DFT results

hybrid DFT (HSE06) predicts that Cd2BiLuO6 (space group R-3) has a calculated VBM–CBM gap of 2.52 eV.

hybrid DFT (HSE06) predicts that C4H6O2S2 (space group P-1) has a calculated VBM–CBM gap of 3.68 eV.

hybrid DFT (HSE06) gives WPr3O6Cl3 (space group P63/m) (remark: 4f levels left out) a calculated VBM–CBM gap of 4.51 eV. In experiments on it, the optical gap is 3.34 eV (powder, diffuse reflectance).

hybrid DFT (HSE06) gives Bi3Te4O10Cl5 (space group C2/m) a calculated VBM–CBM gap of 3.50 eV.